DFT results

BiIrSr₂O₆ (P1̄) by HSE06 (remark: not the ground state; doubtful) => volume 14 Å³/atom
GaLaSe₂ (Pmc2₁), (110) surface plane, 10.2 Å slab by PBEsol => ionization energy 4.4 eV
Ga₄Sr₃ (Immm), (100) surface plane, 6.4 Å slab by HSE06 => work function 2.8 eV
Zn₃AsCl₃ (Pm), neutral antisite As on the Cl sublattice (site 3 of 3), calculated in a cell of 28 atoms by r2SCAN (remark: doubtful: the moment doesn't fit the electron count, so bands are partly filled on this k-mesh) => net spin moment of the cell 1.685 μB, largest spin moment on one atom 0.492 μB
Al₇Ni₂Co₃Pt₂ (P2/m) by LDA => net magnetic moment 0.1 μB/atom
CoTi₄Zr (P4/mmm), (110) surface plane, 8.3 Å slab by SevenNet-l3i5 (machine-learned potential) => surface energy 1.2 J/m2
Al₂GaAuLa (Imm2), (100) surface plane, 6.5 Å slab by r2SCAN => mean distance to the nearest neighbour 2.711 Å, distance between the film's outermost nuclei 4.691 Å, shortest distance between two atoms 2.464 Å
HgCdBaCs₂S₄ (Cm) by PBEsol => formation energy -1.1 eV/atom
Ti₃La₄O₁₂ (R3̄), In substitutional on Ti (site 2 of 2), substituted fraction x = 1/6 by r2SCAN => lattice constant a 5.608 Å, lattice constant c 26.26 Å, mean distance from the doped site to its 6 nearest neighbours 2.132 Å, change in volume per atom 1.825 %
Tl6AsPO8 (P3) by MACE-MPA-0 (machine-learned potential) => volume 23 Å³/atom
In3Al4As7 (Cm), P substituting for As (site 1 of 7), 1 in 21 by r2SCAN => lattice constant a 7.159 Å, lattice constant b 4.133 Å, lattice constant c 23.81 Å, mean distance from the doped site to its 4 nearest neighbours 2.434 Å, change in volume per atom -0.502 %
Ge₂Si₂C (Imm2) by LDA (remark: doubtful: it includes the strain energy of another functional's geometry) => formation energy 0.4 eV/atom
Ti2VC2 (C2/m) by BEEF-vdW => density of states within about 0.2 eV of the Fermi level 0.625 states/eV per atom
FeNi5 (Cmmm), (010) surface, 20.8 Å film by HSE06 => net magnetic moment 1.2 μB/atom
Ca₂BN₂Cl (Pnma) by HSE06 => theoretical smallest direct gap 4.514 eV; vs experiment: band gap 3.99 eV (powder, diffuse reflectance)
Rb₂PoCl₆ (I4/m), (101) surface plane, 11.9 Å slab by HSE06 => theoretical smallest direct gap 4.500 eV